Calculated properties

r²SCAN+D3(BJ) predicts that an ultrathin sheet of Bi₂O₂ClBr (P4mm) (1-layer) has an ionization energy of 7.59 eV.
r2SCAN meta-GGA gives the (110) surface of Hf5Zn3 (P4/mmm) (4.5 Å film) an average nearest-neighbor distance ⟨dNN⟩ of 2.792 angstrom, a slab thickness between the outermost nuclei of 2.962 angstrom and a shortest interatomic distance of 2.760 angstrom.
AM05 predicts that Heusler-type Mn₃Si (remark: doubtful) has a near-Fermi-level density of states (DOS, window half-width ≈ 0.4 eV) of 0.987 states/eV per atom, a spin polarisation near the Fermi level of 64.10 % and a maximum local spin moment of 2.206 μ_B. Experimentally, it has an ordered moment of 1.72 μB (single crystal, for Mn, single-crystal neutron diffraction).
DFT (PBEsol) predicts that Ni₂HfAs₂ (P-3m1) has a near-Fermi-level density of states (DOS, window half-width ≈ 0.2 eV) of 0.569 states/eV per atom, a c11 of 244.2 GPa, a c12 of 130.4 GPa, a c13 of 105.8 GPa, a c33 of 227.3 GPa and a c44 of -11.33 GPa.
r2SCAN meta-GGA gives the (100) surface of ScHfTi2Sb2 (I4mm) (7.9 Å film) an electron work function of 3.90 eV.
r2SCAN meta-GGA gives Au₃AgCa₂Ge₂S₄Se₄ (P2) a cell volume per atom of 25.3 Å³ per atom.
DFT (PBEsol) gives the Mg_Sn defect in SnInAu (P4₂/mmc) (1/8 substitution) (remark: doubtful) an energy of substitution of -0.69 eV.
DFT-LDA predicts that the Bi_Sb defect in Sc₆SbS₄ (P2₁/m) (1/4 substitution) (remark: doubtful: it includes the strain energy of another functional's geometry) has an energy of substitution of 0.58 eV.
PET-OMat-S (machine-learned potential) predicts that the V_Se[0] defect in SrLi₂Se₂ (P-3m1) (30-atom supercell, elemental reference states) has a ΔEf of 4.56 eV.
mTASK predicts that an ultrathin sheet of Sn₂Se₃ (R-3m) (3-layer slab) has a near-Fermi-level density of states (DOS, window half-width ≈ 0.2 eV) of 0.295 states/eV per atom.
r2SCAN meta-GGA gives Mg substituting for In (12-fold site) in LaFeIn5 (P4/mmm) (1 in 20) (remark: not the ground state) a near-Fermi-level density of states (DOS, window half-width ≈ 0.4 eV) of 0.524 states/eV per atom, a spin polarisation near the Fermi level of -20.95 %, a total magnetic moment per cell of 8.539 μ_B and a maximum local spin moment of 2.547 μ_B.
DFT (PBEsol) gives Cd substituting for La (site 1 of 2) in cubic La2O3 (Ia-3) (1 in 16) a total magnetic moment per cell of 1 μ_B and a maximum local spin moment of 0.117 μ_B.
r2SCAN meta-GGA gives the (101) surface of Li6S2Se (I4/mmm) (15.8 Å film) an EA of 1.47 eV.
r2SCAN meta-GGA gives the (11-20) surface of VW2CN2 (P-6m2) (4.3 Å film) an electron work function of 4.34 eV.
RS-DDH gives Cd₂RuC₆N₆ (P-31m) a calculated largest energy gap near the Fermi level of 4.971 eV and a calculated E_LUMO − E_HOMO of 4.971 eV.
HSE06 hybrid DFT gives the Mg_Ta defect in rock-salt TaC (Fm-3m) (1/16 substitution) (remark: doubtful) an energy of substitution of 1.96 eV.
DFT (PBEsol) gives the (001) face of RhZrMg (Pnma) (t_film = 12.2 Å) an electron work function of 3.55 eV.
HISS gives the Be_Sn defect in cubic SnNb₃ (1/8 substitution) a near-Fermi-level density of states (DOS, window half-width ≈ 0.4 eV) of 0.843 states/eV per atom.
r2SCAN meta-GGA predicts that the W_Ti defect in L12 Al₃Ti (W doping level: 6.25%) has a near-Fermi-level density of states (DOS, window half-width ≈ 0.4 eV) of 0.516 states/eV per atom.
r2SCAN meta-GGA gives a (10-10) slab of SnSc₂MgO₆ (approximately 9 Å thick, indexed in the ordered unit cell, with In on the outermost Sc sites) an EA of 4.71 eV.
r²SCAN+D3(BJ) predicts that a sheet of HfZrTiTe6 (Cm) (2 layers) has an average nearest-neighbor distance ⟨dNN⟩ of 2.828 angstrom, a thickness between the outermost atoms of 10.32 angstrom and a mean interlayer d-spacing of 6.736 angstrom.
r2SCAN meta-GGA gives AlGa₃La (I4mm) a near-Fermi-level density of states (DOS, window half-width ≈ 0.4 eV) of 0.362 states/eV per atom.
DFT (PBEsol) gives Sn substituting for Ga (site 2 of 3) in Sc3ZnGa2 (P-3m1) (1 in 12) a near-Fermi-level density of states (DOS, window half-width ≈ 0.4 eV) of 0.572 states/eV per atom.
DFT (PBEsol) predicts that NiPd₂Co₂ (R3m) has a K0 of 219 GPa.
MS-B86bl predicts that the Hᵢ[0] defect in RuMo₇N₈ (P3m1) (cell size N_atoms = 32) has a near-Fermi-level density of states (DOS, window half-width ≈ 0.4 eV) of 0.332 states/eV per atom.
r²SCAN+D3(BJ) predicts that a sheet of ZrSnSSe3 (Pm) (1 layer) (remark: doubtful) has an ionization energy of 6.29 eV.
PET-MAD-S 1.6 (machine-learned potential) gives the Hf_Nb defect in L12 Ru₃Nb (1/8 substitution) an energy of substitution of -0.33 eV.
PET-MAD-S 1.6 (machine-learned potential) predicts that ZnBeTe₂ (Pmc2₁) has a K0 of 50 GPa.
r2SCAN meta-GGA predicts that the (100) face of Bi₂Ti (Fddd) (t_film = 4.3 Å) (remark: doubtful) has a near-Fermi-level density of states (DOS, window half-width ≈ 0.2 eV) of 0.681 states/eV per atom.
r²SCAN+SOC gives the Hf_La defect in AlGa₄Pt₃La₂ (P-4m2) (1/8 substitution) (remark: doubtful: it includes the strain energy of another functional's geometry) an energy of substitution of 1.94 eV.
PBEsol+D3 predicts that the Inᵢ[0] defect in AlIn₆As₅Sb₂ (P1) (28-atom supercell, elemental reference states) (remark: doubtful: it includes the strain energy of another functional's geometry) has a ΔEf of 2.20 eV.
HISS gives the (110) face of CrSr₂BaF₈ (P-1) (t_film = 10.6 Å) a net magnetization of 0.33 μB per atom.